Simulation summary

compound  symmetry  case  functional  computed electronic band gap [eV]  experiment
Ga$_{3}$NAs$_{2}$  P3m1, #156  -1% axial strain in the [0001] direction  PBE+D4  0.00  -
Ti$_{6}$ZrN$_{7}$  R$\bar{3}$m, #166  P = 20 GPa  DFT-LDA  0.00  -
Hf2 S1 Se1 Te2  P3m1  -  revPBE  0.00  -
cubic BaSnO3  Pm-3m  -1.5% uniaxial strain along [001], other dimensions held  PBE0@PBE  2.91  unstrained BaSnO3 (cubic perovskite, Pm-3m): band gap = 2.95 eV (single crystal, optical transmission)